Computed values

Pt2Mo-type VNi₂, (001) surface plane, film 14.8 angstroms in thickness
functional: DFT-LDA
calculated band gap: 0.0 eV

VCo2Sn [Fm-3m], (110) surface, 6.4 Å film
functional: RPBE
remark: doubtful: it includes the strain energy of another functional's geometry
surface energy per unit area: 1.4 J/m2

WSnS₄ [Imma]
functional: r²SCAN
density of states within about 0.4 eV of the Fermi energy: 0.353 states/eV per atom

BaSr₃In₂Ta₂O₁₂ [I4mm]
functional: MACE-MPA-0 (machine-learned potential)
remark: doubtful: the cell and its end members may not have kept one structure
excess enthalpy over a mechanical mixture of P4/mmm Ba₂InTaO₆ and P4/mmm Sr₂InTaO₆: -0.267 meV per atom

ilmenite KSbO₃, (11-20) surface plane, film 5.4 angstroms in thickness
functional: PET-MAD-S 1.6 (machine-learned potential)
surface energy per unit area: 0.7 J/m2

GeO2, (001) film, about 7 Å thick
functional: r²SCAN
E_vac − E_CBM: 6.3 eV

In3As2Sb [Pm], neutral Sb-on-In antisite (site 1 of 6), 24-atom cell, from the pure elements
functional: GGA-PBE
remark: doubtful
E_f: 1.3 eV

IrPtPd2Si4 [Pm]
functional: PET-MAD-S 1.6 (machine-learned potential)
Hill shear modulus: 82.67 GPa
polycrystalline Young's modulus (Hill): 212.2 GPa
Poisson's ratio (Hill): 0.283

ZrGeO4 [Cmmm], (100) surface, 6.5 Å film
functional: HSE06@PBE
IP: 9.2 eV

ordered Sn₀.₂Si₀.₈C [I-4], neutral tin on the silicon site (Sn_Si), 30 atoms per supercell
functional: HSE06+D3(BJ)
calculated width of the largest electronic gap close to E_F: 2.426 eV
calculated E_gap (HOMO-LUMO): 2.426 eV

TaMoN [P4/nmm], (100) surface, 6.2 Å film
functional: GGA-PBE
surface energy per unit area: 3.0 J/m2

Sr4As2O [I4/mmm], (100) surface, 7.3 Å film
functional: MACE-MPA-0 (machine-learned potential)
surface energy per unit area: 0.6 J/m2

TaMnGe₄ [C2/m]
functional: GGA-PBEsol
cell length a: 8.850 angstrom
unit-cell parameter b: 3.317 angstrom
length of lattice vector c: 6.482 angstrom
density ρ: 9.861 g cm⁻³
average nearest-neighbor distance: 2.629 angstrom
conventional-cell β: 111.3 degrees

NiMoP₂ [P6₃/mmc], (10-10) surface plane, film 11.6 angstroms in thickness
functional: GGA-PBE
average nearest-neighbor distance: 2.319 angstrom
z_max − z_min of the slab's atomic positions: 10.72 angstrom
shortest nearest-neighbor distance: 2.233 angstrom

HfSiS [P4/nmm]
functional: BLYP
V/N: 18 Å³/atom
experimental value: volume = 16.52 Å³/atom (diffraction)

In₅Ga₂AlSb₈ [Amm2], neutral gallium on the antimony site (Ga_Sb) (next to 2 Ga and 2 In), vs. pure elements, 32 atoms/cell
functional: PBEsol+D3(BJ)
remark: doubtful: it includes the strain energy of another functional's geometry
E_f: 1.3 eV

TiSi₅C₆ [P3m1], substitutional boron on the carbon site (B_C) (site 1 of 6), dopant: B, 16.7%
functional: DFT-LDA
total magnetic moment per cell: 1 Bohr magnetons
maximum local spin moment: 0.353 Bohr magnetons

Al₅PAs₃Sb [Imm2]
functional: r²SCAN
calculated E_g^dir: 1.472 eV

SnSi₂Ge₃ [Imm2], (010) surface plane, 18.2 Å layer with hydrogen surface passivation
functional: GGA-PBE
surface energy referenced to the bulk and molecular H₂: 0.216 J/m2

MoReS₄ [Pm], nanosheet, 2L
functional: r2SCAN+rVV10
remark: doubtful: the result may have an error that comes from the set-up or the analysis
WF: 4.6 eV

HfCl4 [P-1], Se substituting for Cl (2-fold site), 1 in 24
functional: DFT-LDA
remark: doubtful: it includes the strain energy of another functional's geometry
substitution energy: 3.1 eV

ordered Ta₀.₅Nb₀.₅Ru₃ [P4/mmm], neutral ruthenium on the tantalum site (Ru_Ta), vs. pure elements, 32 atoms/cell
functional: DFT-LDA
E_f: 1.2 eV

C14 Laves phase Mg₂Cu₃Si, (10-10) surface plane, film 8.6 angstroms in thickness
functional: AM05
remark: doubtful: it includes the strain energy of another functional's geometry
surface energy per unit area: 1.6 J/m2

LuIn₃ [Pm-3m], (111) surface plane, film 5.2 angstroms in thickness
functional: revPBE+D3(BJ)
WF: 3.5 eV